## Ga2InN3 [I-4m2]
TASK results
electron band mass: 0.14 m0

## cubic KTaO3, -3.6% biaxial strain in the (001) plane, other dimensions held
DFT-r2SCAN results
strain energy Es: 65.30 meV per atom
mean in-plane normal stress in the tension-positive convention: -24.67 GPa

## Ba2Si [#62]
DFT (LDA) results
atomic volume: 34.8 Å³/atom

## Ca3NSb [#221], -1% biaxial strain in the (111) plane
DFT-PBEsol results
atomic volume: 21.9 Å³/atom
measured: unstrained Ca3NSb (Pm-3m): volume 22.87 Å³/atom (diffraction)

## RuZr3N4 [#139], on the lattice of HfZr3N4
DFT-PBEsol results
density of states N(E) averaged over approximately EF ± 0.2 eV: 0.437 states/eV per atom

## InAl2PAs2 [#119], +1.5% biaxial strain in the (001) plane
GW (G0W0@PBE) results
theoretical minimum direct energy gap: 1.933 eV

## CdZnSe2 [P-4m2]
DFT-r2SCAN results
theoretical minimum direct energy gap: 1.294 eV
measured: CdZnSe2 (alloy, F-43m): band gap 2.1 eV (experimental value quoted from Adachi's 2009 compilation)

## Re3Ga [Pm-3n]
PET-OMAD-S (machine-learned potential) results
G_VRH: 78.31 GPa
Hill Young's modulus EH: 215.7 GPa
elastic stiffness c11: 503.6 GPa
elastic stiffness c12: 187.4 GPa
elastic stiffness c44: 46.88 GPa
isotropic Poisson ratio (VRH): 0.377

## antifluorite Mg2Si, -1.6% biaxial strain in the (001) plane
DFT-PBEsol results
B0: 63 GPa
measured: unstrained Mg2Si (Fm-3m): bulk modulus 55 GPa

## B2NP [#26]
DFT-PBEsol results
D_calc: 3.222 g/cc
avg. NN distance rNN: 1.690 angstrom
a-axis lattice constant: 2.869 angstrom
b: 5.021 angstrom
lattice parameter c: 4.765 angstrom
mean distance between the boron site and the 2 closest atoms: 1.641 angstrom

## CaF2 [Fm-3m]
optB88-vdW results
hole effective mass mh* harmonically averaged over directions: 2.003 m0

## ordered Ge0.5Si0.5C [#160], +0.8% biaxial strain in the (0001) plane
DFT-PBEsol results
perpendicular strain ε⊥ along the (0001) normal: -0.143 %

## BaSn [#63]
DFT-PBEsol results
atomic volume: 38.1 Å³/atom
measured: volume 38.53 Å³/atom (diffraction)

## CaSe [Fm-3m], on the lattice of PbSe
DFT-PBEsol results
remark: without LO-TO splitting
maximum zone-center phonon frequency (no LO-TO splitting): 137 1/cm
measured: unstrained CaSe (Fm-3m): highest zone-centre phonon 168 cm⁻¹ (single crystal, infrared reflection)

## zinc-blende CdTe [F-43m], +1% biaxial strain in the (001) plane
LAK results
atomic volume: 37.8 Å³/atom
measured: unstrained CdTe (F-43m): volume 34.01 Å³/atom (diffraction)

## rock-salt TiN [Fm-3m], -2.4% uniaxial strain along [110]
GFN1-xTB (tight binding) results
atomic volume: 9.1 Å³/atom
measured: unstrained TiN (Fm-3m): volume 9.49 Å³/atom (diffraction)

## sinoite (Si2N2O)
DFT-PBE results
theoretical energy band gap: 4.93 eV

## β-Sn [#141]
GFN1-xTB (tight binding) results
atomic volume: 22.2 Å³/atom
measured: volume 27.06 Å³/atom (298 K, diffraction)

## WIr2Ag [#123]
PET-MAD-S 1.6 (machine-learned potential) results
B0: 194 GPa

## 6H-SiC [P63mc], +1.6% biaxial strain in the (11-20) plane
DFT-PBEsol results
strain energy Es: 8.813 meV per atom
mean in-plane normal stress in the tension-positive convention: 8.405 GPa

## HgTe [#216], at 4 GPa
PET-OMAD-S+D3(BJ) (machine-learned potential) results
atomic volume: 31.1 Å³/atom
measured: HgTe (F-43m) at ambient pressure: volume 33.50 Å³/atom (diffraction)

## fcc Ir [#225], +3% biaxial strain in the (001) plane
DFT-PBEsol results
D_calc: 21.92 g/cc
avg. NN distance rNN: 2.719 angstrom
min. Ir–1NN distance: 2.719 angstrom
first-shell Ir bond distance (max.): 2.790 angstrom
perpendicular strain ε⊥ along the (001) normal: -2.306 %
measured: unstrained Ir (Fm-3m): density 22420 kg/m³ (at STP)

## hexagonal MoP
PET-OMAD-S (machine-learned potential) results
remark: without LO-TO splitting
maximum zone-center phonon frequency (no LO-TO splitting): 402 1/cm
measured: highest zone-centre phonon 409 cm⁻¹ (single crystal, Raman at room temperature)

## LaScO3 [#187]
DFT-PBEsol results
electron band mass: 0.52 m0

## ordered Hf0.25Zr0.75N [#187]
DFT-r2SCAN results
theoretical energy band gap: 0.00 eV

## MgZnSe2 [P3m1]
DFT (LDA) results
remark: without LO-TO splitting
maximum zone-center phonon frequency (no LO-TO splitting): 301 1/cm

## Mo3Ir [P-6m2]
DFT-r2SCAN results
product of resistivity and electron mean free path in the ab plane: 5.902 10⁻¹⁶ Ω m²
ρ × λ parallel to the c axis: 8.978 10⁻¹⁶ Ω m²

## zincblende AlAs [#216], -1.6% uniaxial strain along [001]
PBE+D3 results
atomic volume: 23.0 Å³/atom
measured: unstrained AlAs (F-43m): volume 22.67 Å³/atom (diffraction)

## bcc K, +1% uniaxial strain along [110]
DFT-PBEsol results
density of states N(E) averaged over approximately EF ± 0.2 eV: 0.731 states/eV per atom
average Fermi velocity: 8.375 10⁵ m/s
direction-averaged Drude plasma frequency: 4.236 eV
(ρλ)_avg over directions: 21.71 10⁻¹⁶ Ω m²
strain energy Es: -0.488 meV per atom
uniaxial tensile stress (negative in compression): -0.045 GPa
measured: unstrained K (Im-3m): plasma energy 3.84 eV (300 K, extrapolated from infrared, Drude fit from infrared)

## ScTi2B6 [#166]
DFT-PBEsol results
theoretical energy band gap: 0.00 eV

## PtCu [#194]
DFT-r2SCAN results
atomic volume: 15.1 Å³/atom

## B1 LaTe
DFT-r2SCAN results
density of states N(E) averaged over approximately EF ± 0.2 eV: 0.694 states/eV per atom
average Fermi velocity: 6.481 10⁵ m/s
direction-averaged Drude plasma frequency: 4.943 eV
(ρλ)_avg over directions: 14.19 10⁻¹⁶ Ω m²